compound	space group	method	E_form [eV atom⁻¹]	expt.
orthorhombic Rb₂TlSn₃F₉	No. 38	PBEsol	-2.3	-
monoclinic Ba₂ThMn₂As₄	No. 12	r2SCAN	-1.2	-
Y2MgZnSn2	Immm	r2SCAN	-0.6	-
orthorhombic CaTi₃Sb₄	No. 69	PBEsol	-0.7	-
Li2MgF4	Cmmm	r2SCAN+U	-3.4	-
tetragonal Ti₂Tc₃CoGe₂	No. 115	r2SCAN	-0.4	-
Li2CuAl	P42/mmc	r2SCAN+rVV10	-0.1	-
tetragonal BaPt₂P₂	No. 139	PBEsol	-0.8	-
tetragonal Cs₂NiI₆	No. 139	r2SCAN+rVV10	-0.9	-
monoclinic Eu₂SiO₄	-	r2SCAN	-3.2	-
rhombohedral KPt₂Se₃	No. 166	r2SCAN+rVV10	-0.7	-
rhombohedral Na₃AuTe₂	No. 167	r2SCAN+rVV10	-0.8	-
rock-salt LaP	Fm-3m	r2SCAN+rVV10	-1.8	formation enthalpy = -1.57 eV/atom (NaCl type)
diopside (CaMgSi2O6)	C2/c	r2SCAN	-3.2	formation enthalpy = -3202 kJ/mol (powder, 298.15 K, mean of solution-calorimetry and phase-equilibrium determinations)
monoclinic MgZr₂N₃	No. 12	PBEsol	-1.6	-
Rb2CuRhBr6	P-3m1	r2SCAN+rVV10	-1.1	-
hexagonal SrHF	No. 189	r2SCAN	-2.4	-
Na2LiSb	F-43m	PBE	-0.5	-
cubic PdPt₃	No. 223	PBE	0.2	-
monoclinic Sr₂TaSbO₆	No. 12	r2SCAN	-2.7	-
monoclinic KTa₂S₄	No. 6	r2SCAN+rVV10	-1.3	-
monoclinic GeAsS	No. 12	r2SCAN+D4	-0.2	-
hexagonal LiBa₂CuAs₂	No. 187	r2SCAN+rVV10	-1.0	-
Th3Si4	P-4m2	r2SCAN	-0.7	-
orthorhombic Mn₃As₂	No. 72	r2SCAN+rVV10	-0.4	-
orthorhombic LiSrN	No. 62	r2SCAN	-0.6	-
Ga2Al3	P4/mmm	r2SCAN	0.0	-
KIrTe2	P-3m1	r2SCAN	-0.7	-
rhombohedral TlSmO₂	No. 166	r2SCAN+rVV10	-2.5	-
CoTeCl	C2/m	r2SCAN+rVV10	-0.5	-
orthorhombic CaTaO₂N	No. 36	r2SCAN	-2.6	-
hexagonal LaRePdH₉	No. 187	PBEsol	-0.2	-